Formula	Symmetry	Functional	r2SCAN band gap without spin-orbit coupling [eV]	experiment
trigonal FrNO2	#152	DFT-r2SCAN	2.77	-
LiAg3O2	Ibam	DFT-r2SCAN	1.02	-
trigonal LiInZrBr6	#163	DFT-r2SCAN	1.59	-
MgB3O3(OH)5·5H2O	P-1	DFT-r2SCAN	5.83	-
β-bismuth niobate	-	DFT-r2SCAN	3.05	band gap = 3.36 eV (powder, diffuse reflectance)
orthorhombic GaTeCl	#58	DFT-r2SCAN	2.56	-
triclinic ThV2O7·2H2O	#2	DFT-r2SCAN	3.56	-
finnemanite (Pb5As3O9Cl)	-	DFT-r2SCAN	3.05	-
orthorhombic Ba4PtTi2O10	#64	DFT-r2SCAN	2.43	-
cubic Tl6MgCl8	#225	DFT-r2SCAN	2.92	-
CsBiBe2Cl8	R-3	DFT-r2SCAN	3.93	-
trigonal TlHgScBr6	#149	DFT-r2SCAN	2.04	-
monoclinic lanthanum niobate	#13	DFT-r2SCAN	3.87	LaNbO4 (monoclinic fergusonite, C2/c): band gap = 4.35 eV (powder, UV-vis diffuse reflectance)
triclinic Lu4(Te4O10)(SO4)4	#2	DFT-r2SCAN	4.25	-
tetragonal BaSbTe2F	#129	DFT-r2SCAN	0.20	-
C11H10BrN3O	P-1	DFT-r2SCAN	3.53	-
monoclinic C24H8O6	#14	DFT-r2SCAN	1.19	-
orthorhombic RbAgH2Br4	#23	DFT-r2SCAN	3.48	-
monoclinic C3H8S2	#14	DFT-r2SCAN	4.25	-
triclinic C8H7BaNO5	#2	DFT-r2SCAN	2.99	-
monoclinic Ti2TeSe6	#12	DFT-r2SCAN	0.08	-
monoclinic Mg2InAlF8	#12	DFT-r2SCAN	3.95	-
BiSbS3	C2/m	DFT-r2SCAN	0.93	-
monoclinic BaAuScSe3	#11	DFT-r2SCAN	0.41	-
monoclinic CdSnBr4	#12	DFT-r2SCAN	2.46	-
monoclinic NaYSn2Cl8	#10	DFT-r2SCAN	3.38	-
monoclinic MgPTe3	#12	DFT-r2SCAN	1.07	-
sodalite-type Mg4P6N12S	-	DFT-r2SCAN	5.52	-
trigonal CsYGeCl6	#149	DFT-r2SCAN	4.34	-
monoclinic Y2SnSe4	#12	DFT-r2SCAN	0.94	-
orthorhombic FrAg2Br3	#63	DFT-r2SCAN	2.44	-
rhombohedral KPt2S3	#166	DFT-r2SCAN	1.42	-